Calculated properties

At the SCAN+rVV10 level, monoclinic magnesium wolframate (+2% biaxial strain in the (001) plane) shows a volume of 11.1 Å³/atom. In experiments on unstrained MgWO4 (P2/c), the volume is 10.98 Å³/atom (diffraction).
At the PBEsol level, TaMoSi3C5 in R3m shows a lowest optical phonon at the zone centre (negative if imaginary) of 62.58 cm⁻¹.
At the HSE06 level, FePdPt2 in P4/mmm (+1.5% uniaxial strain along [110]) (remark: without LO-TO splitting) shows a top optical phonon of 220 cm-1.
At the HSE06 level, Nb3W2Mo in P2/m (+2.25% uniaxial strain along [001]) shows a lowest optical phonon at the zone centre (negative if imaginary) of 106.3 cm⁻¹.